Simulation summary

Y3Mn2CoSi3 (P4/nmm, #129); a learned potential, on a structure that the potential relaxed and DFT didn't; equilibrium volume V0 from ML force field relaxation only (no DFT relaxation) 17.98 Å^3/atom; energy of formation ΔEf from a machine-learned interatomic potential at the geometry optimized with that potential rather than DFT -0.655 eV atom⁻¹; MLIP energy above competing phases (MLIP-relaxed structure, no DFT relaxation) 0.0 meV/atom
CaMnO3 (Fddd); a learned potential, on a structure that the potential relaxed and DFT didn't; equilibrium volume V0 from ML force field relaxation only (no DFT relaxation) 11.85 Å^3/atom; energy of formation ΔEf from a machine-learned interatomic potential at the geometry optimized with that potential rather than DFT -2.363 eV atom⁻¹; MLIP energy above competing phases (MLIP-relaxed structure, no DFT relaxation) 189 meV/atom; vs experiment: CaMnO3 (Pnma): formation enthalpy -1238 kJ/mol (powder)
LaNH2Te (Pnma, #62); a learned potential, on a structure that the potential relaxed and DFT didn't; equilibrium volume V0 from ML force field relaxation only (no DFT relaxation) 18.68 Å^3/atom; energy of formation ΔEf from a machine-learned interatomic potential at the geometry optimized with that potential rather than DFT -1.015 eV atom⁻¹; MLIP energy above competing phases (MLIP-relaxed structure, no DFT relaxation) 1 meV/atom
MnRuSb (P4/nmm); a learned potential, on a structure that the potential relaxed and DFT didn't; equilibrium volume V0 from ML force field relaxation only (no DFT relaxation) 18.12 Å^3/atom; energy of formation ΔEf from a machine-learned interatomic potential at the geometry optimized with that potential rather than DFT -0.214 eV atom⁻¹; MLIP energy above competing phases (MLIP-relaxed structure, no DFT relaxation) 11 meV/atom
Mn2CoAs2 (Ibam, #72); a learned potential, on a structure that the potential relaxed and DFT didn't; equilibrium volume V0 from ML force field relaxation only (no DFT relaxation) 15.75 Å^3/atom; energy of formation ΔEf from a machine-learned interatomic potential at the geometry optimized with that potential rather than DFT -0.317 eV atom⁻¹; MLIP energy above competing phases (MLIP-relaxed structure, no DFT relaxation) 53 meV/atom
CsCuCd2Se3 (Ama2, #40); a learned potential, on a structure that the potential relaxed and DFT didn't; equilibrium volume V0 from ML force field relaxation only (no DFT relaxation) 27.69 Å^3/atom; energy of formation ΔEf from a machine-learned interatomic potential at the geometry optimized with that potential rather than DFT -0.782 eV atom⁻¹; MLIP energy above competing phases (MLIP-relaxed structure, no DFT relaxation) 49 meV/atom
Ce2W9O28 (I4/mmm); a learned potential, on a structure that the potential relaxed and DFT didn't; equilibrium volume V0 from ML force field relaxation only (no DFT relaxation) 13.21 Å^3/atom; energy of formation ΔEf from a machine-learned interatomic potential at the geometry optimized with that potential rather than DFT -2.403 eV atom⁻¹; MLIP energy above competing phases (MLIP-relaxed structure, no DFT relaxation) 53 meV/atom
BaLaGaO4 (Cmcm, #63); a learned potential, on a structure that the potential relaxed and DFT didn't; equilibrium volume V0 from ML force field relaxation only (no DFT relaxation) 14.01 Å^3/atom; energy of formation ΔEf from a machine-learned interatomic potential at the geometry optimized with that potential rather than DFT -3.033 eV atom⁻¹; MLIP energy above competing phases (MLIP-relaxed structure, no DFT relaxation) 87 meV/atom; vs experiment: BaLaGaO4 (P212121): volume 15.42 Å³/atom (diffraction)